DFT results

L12 FePt3
functional: r²SCAN+D3
lattice constant a: 3.867 Å
measured: a = 3.9 Å (cP4)

cubic zirconia
functional: MS2
volume: 10.9 Å³/atom
measured: volume = 11.34 Å³/atom (diffraction)

GdPt (Pnma)
functional: GGA-PBEsol
energy of formation: -1.18 eV/atom
measured: formation enthalpy = -218.6 kJ/mol (powder, direct synthesis calorimetry)

Ti5Ge3 (P63/mcm)
functional: HSE06+D3
lattice constant a: 7.394 Å
lattice constant c: 5.069 Å
measured: a = 7.537, c = 5.223 Å (Mn5Si3 type, X-ray diffraction)

alpha-InCl (P213)
functional: HSEsol
lattice constant a: 12.153 Å
measured: a = 12.37 Å (cubic)

lanthanum hexaboride (Pm-3m)
functional: B3LYP
lattice constant a: 4.164 Å
measured: a = 4.157 Å (CaB6 type, single crystal, 298 K, Al-flux grown, X-ray diffraction)

RbPb2Br5 (I4/mcm)
functional: r²SCANh
energy of formation: -1.35 eV/atom

ruthenium diselenide (Pa-3)
functional: r2SCAN meta-GGA
lattice constant a: 5.968 Å
measured: a = 5.93 Å (C2 (pyrite type), diffraction)

tetragonal CsAuCl3 perovskite (I4/mmm)
functional: r²SCANh
calculated band gap: 1.40 eV

helvite (Be3Mn4Si3O12S)
functional: GGA-PBE
energy of formation: -2.24 eV/atom

CsErZnSe3 (Cmcm)
functional: PBE+D3
energy of formation: -1.42 eV/atom

Mn2Al3Si3O11(OH)3 (P2_1/m)
functional: PBE0
isotropic shear modulus: 81.8 GPa
isotropic Young's modulus: 205 GPa
isotropic Poisson's ratio: 0.255
elastic constant C11: 221 GPa
elastic constant C12: 90.6 GPa
elastic constant C13: 83.4 GPa

α-Na2B4O7 (P-1)
functional: r²SCAN0
lattice constant a: 6.483 Å
lattice constant b: 8.580 Å
lattice constant c: 10.401 Å
cell angle α: 93.14 degrees
cell angle β: 94.79 degrees
cell angle γ: 90.56 degrees

galena (lead sulfide), cell and ions relaxed in r2SCAN+rVV10
functional: HSE06 hybrid DFT
calculated band gap: 0.84 eV
measured: band gap = 0.4 eV (galena)

Rb2CuVS4 (Fddd)
functional: GGA-PBE
volume: 28.0 Å³/atom
measured: volume = 26.55 Å³/atom (293 K, diffraction)

europium oxysulfate (C2/c)
functional: vdW-DF-cx
energy of formation: -2.49 eV/atom

PbVO3Cl (Pnma)
functional: revPBE+D3
lattice constant a: 10.086 Å
lattice constant b: 5.280 Å
lattice constant c: 7.242 Å
measured: a = 10.022, b = 5.288, c = 7.171 Å (single crystal, 153 K, single-crystal X-ray diffraction, on the paper's own axes)

antifluorite lithium oxide, r²SCAN-relaxed geometry
functional: RPA
bulk modulus: 87 GPa
measured: bulk modulus = 82 GPa (300 K, from elastic constants by inelastic neutron scattering)

fluorite-type SrCl2 (Fm-3m)
functional: optB86b-vdW
elastic constant C33: 73.9 GPa
elastic constant C44: 9.5 GPa
elastic constant C66: 9.5 GPa
measured: C44 = 9.45 GPa (fluorite, single crystal, 300 K, ultrasonic)

Cu4O3 (I4_1/amd)
functional: AM05
net moment: 0.12 μB/atom

orthorhombic lithium thiogallate, r²SCAN-relaxed geometry
functional: G₀W₀@r²SCAN
calculated band gap: 4.90 eV
measured: band gap = 4.15 eV (orthorhombic Pna21, single crystal, optical absorption)

BiVO2(SeO3)2 (P21/c)
functional: GGA-PBEsol
energy of formation: -1.40 eV/atom

Na2Be4(B2O5)(BO3)2 (P1)
functional: HSE06 hybrid DFT
lattice constant b: 12.827 Å
lattice constant c: 15.245 Å
cell angle α: 89.94 degrees
cell angle β: 89.98 degrees
cell angle γ: 69.77 degrees

perovskite potassium cobalt fluoride
functional: GGA-PBE
lattice constant a: 4.115 Å
measured: a = 4.064 Å (cubic, single crystal, 195 K, X-ray Bond technique)